Simulation summary

LDA run on rhombohedral BiSbSe2Te (space group R3m) finished: volume = 28.3 Å³/atom
rigid-ion Morse (force field) run on Ba2ZrTiO6 (space group P4/mmm) finished: volume = 13.9 Å³/atom
PBE run on rhombohedral CuAlNI (space group R3m) finished: volume = 19.5 Å³/atom
GFN1-xTB (tight binding) run on TaWMo2Se8 (space group P-6m2) finished: volume = 19.3 Å³/atom
PET-OMAD-S (machine-learned potential) run on orthorhombic HfZrRe2Si2 (space group Amm2), under uniaxial strain of -1.5% in the [100] direction finished: volume = 15.5 Å³/atom
PBE run on tetragonal Sr2TiNbO6 (space group P4/mmm) finished: volume = 12.9 Å³/atom
rev-vdW-DF2 run on orthorhombic KLaRu2O6 (space group Amm2) finished: volume = 12.4 Å³/atom
PBEsol run on hexagonal Ti3Al (space group P6_3/mmc) finished: volume = 16.1 Å³/atom; vs measured: volume 16.72 Å³/atom (300 K, diffraction)